DFT results

| Crystal | Space group | Case | Method | Remark | Result | measured |
|---|---|---|---|---|---|---|
| ruthenium bismuth oxide RuBiO₃ | Pm-3m, cubic | - | N12 | - | density of electronic states g(E) within roughly 0.4 eV on either side of the Fermi level 0.830 states/eV per atom | - |
| Ca₃Mg₆BiSb₂As₃ | P31m, trigonal | - | hybrid DFT (HSE06) | - | computed band gap 1.49 eV | - |
| ScGaO3 | P63/mmc | - | WC | - | computed min. direct gap 2.067 eV | - |
| Pb₃Hg₂Se₂Te₃ | Immm, orthorhombic | - | DFT (r2SCAN) | - | unit cell dimension a 4.322 angstrom; lattice parameter b 6.465 angstrom; cell length c 21.75 angstrom; ρ 8.543 g cm⁻³; average distance from each atom to its closest neighbor 2.986 angstrom | - |
| GeBi2Sb2S7 | P-3m1 | - | TASK | - | computed min. direct gap 1.106 eV | - |
| C₁₈H₁₄N₂O₂Te₂ | P2₁/c, monoclinic | - | optB88-vdW | - | m_e* 4.16 m₀ | - |
| iron germanide FeGe₂ | P4/mmm, tetragonal | in the ferromagnetic phase | DFT (r2SCAN) | - | density of electronic states g(E) within roughly 0.4 eV on either side of the Fermi level 0.398 states/eV per atom; electron spin polarization in an energy window around E_F -24.15 %; maximum local spin moment 1.977 Bohr magnetons | FeGe2 (I4/mcm): ordered moment 1.2 μB (for Fe) |
| calcium bismuth titanium oxide CaBi₂TiO₆ | R3, rhombohedral | under 4 GPa pressure | hybrid DFT (HSE06) | - | computed min. direct gap 4.166 eV; hole conductivity effective mass (directional harmonic mean) 1.930 m₀ | - |
| CuGa₂PSe₂ | I-4m2, tetragonal | - | WC | doubtful: it includes the strain energy of another functional's geometry | ΔH_f -0.42 eV atom⁻¹ | - |
| HfTaCN | P3m1 | on the lattice of HfMoCN | DFT (PBEsol) | - | density of electronic states g(E) within roughly 0.2 eV on either side of the Fermi level 0.432 states/eV per atom | - |
| rock-salt ScN | Fm-3m, cubic | - | PBEsol+SOC | - | density of electronic states g(E) within roughly 0.2 eV on either side of the Fermi level 0.029 states/eV per atom | - |
| Ba2Pb4HfO8 | I4/mmm | at 6 GPa | SevenNet-l3i5 (machine-learned potential) | - | V/N 18.3 Å^3/atom | - |
| W₃Pt intermetallic | Pm-3n, cubic | - | DFT (PBEsol) | - | density of electronic states g(E) within roughly 0.2 eV on either side of the Fermi level 0.897 states/eV per atom | - |
| stannite Cu₂CdGeSe₄ | - | -3% isotropic strain within the (100) plane | PET-OMat-S+D3(BJ) (machine-learned potential) | - | V/N 22.4 Å^3/atom | - |
| strontium nickel fluoride SrNiF₄ | Cmcm, orthorhombic | keeping the SrHgF₄ lattice | DFT (r2SCAN) | doubtful | computed band gap 2.48 eV | - |
| Ga4PAsSb2 | Amm2 | at 1.5 GPa | DFT (r2SCAN) | - | median of the optical transition energies 3.896 eV | - |